DFT results

HgSbP (P3m1) | PBEsol | volume: 22.9 Å³ per atom
Pt3Al2 (P63/mmc) | MEAM (force field) | volume: 16.4 Å³ per atom
ScMg₂LiTe₄ (Fmm2, no. 42) | PET-OMat-S (machine-learned potential) | volume: 34.3 Å³ per atom
Ni₈Pd₂CoMn (I4mm, no. 107) | r2SCAN+rVV10 | volume: 11.5 Å³ per atom
MoRhO₅ (Pmma, no. 51) | PBEsol | volume: 11.2 Å³ per atom
Rb2TlBr3 (Immm) | PBEsol | volume: 38.3 Å³ per atom
Mn₃Ge (P6₃/mmc, no. 194) | PBEsol | volume: 11.5 Å³ per atom
TeO2 (Fdd2) | r2SCAN+D4 | volume: 15.6 Å³ per atom [observed: TeO2 (P41212): volume 14.70 Å³/atom (diffraction)]
RuMoGe₄ (P2₁/m, no. 11) | PBEsol | volume: 15.3 Å³ per atom
V2In (I4/mmm) | PET-OMat-S (machine-learned potential) | volume: 16.3 Å³ per atom
Zn₂MgS₃ (Cmc2₁, no. 36) | MACE-MPA-0 (machine-learned potential) | volume: 21.2 Å³ per atom
PbSnLa₂O₂ (P4mm, no. 99) | TM | volume: 23.3 Å³ per atom
Sn₂Al₃CoY₃ (P6̄2m, no. 189) | MACE-MPA-0 (machine-learned potential) | volume: 21.5 Å³ per atom
SrPt4Ga2 (P42/mnm) | r2SCAN | volume: 17.7 Å³ per atom
Ag2SbS3 (Imm2) | r2SCAN+SOC | volume: 24.1 Å³ per atom
Pd₂Ir₃CoY₈ (Pm, no. 6) | r2SCAN | volume: 22.5 Å³ per atom
Hg₃TeSe₂ (Cmc2₁, no. 36) | Stillinger-Weber (force field) | volume: 29.9 Å³ per atom
Sr3Mg2As4 (C2/m) | PBEsol | volume: 25.9 Å³ per atom
Cu₃LiCl₄ (I4̄2m, no. 121) | PET-OMAD-S (machine-learned potential) | volume: 18.8 Å³ per atom
Pt₆Ba₂GeAs (R3̄m, no. 166) | r2SCAN | volume: 21.7 Å³ per atom
Os₂B₃ (P6₃/mmc, no. 194) | r2SCAN | volume: 9.6 Å³ per atom
LaY₃O₆ (R3̄, no. 148) | SevenNet-0 (machine-learned potential) | volume: 16.2 Å³ per atom
ZrMgNa₂Se₄ (P2/m, no. 10) | TM | volume: 22.5 Å³ per atom
ZnFe₂MnN (P4/mmm, no. 123) | HSE06 | volume: 11.9 Å³ per atom
Bi₅InAu₆ (R32, no. 155) | r2SCAN | volume: 25.2 Å³ per atom
Sn₃Pd₂ (P6₃/mmc, no. 194) | PET-OMat-S (machine-learned potential) | volume: 22.2 Å³ per atom
Al₄Ru₅CoWTi (Pmm2, no. 25) | r2SCAN | volume: 13.5 Å³ per atom
Hf₂N₂O (C2/m, no. 12) | PBEsol | volume: 11.6 Å³ per atom
In₃LiRu₈Nb₄ (Pm3̄m, no. 221) | optPBE-vdW | volume: 15.9 Å³ per atom
SrAgIn2Sn (I4mm) | PBEsol | volume: 26.2 Å³ per atom
AlAgCo₂ (P3m1, no. 156) | r2SCAN | volume: 13.4 Å³ per atom
WCaSrO₅ (P1, no. 1) | PBEsol | volume: 15.9 Å³ per atom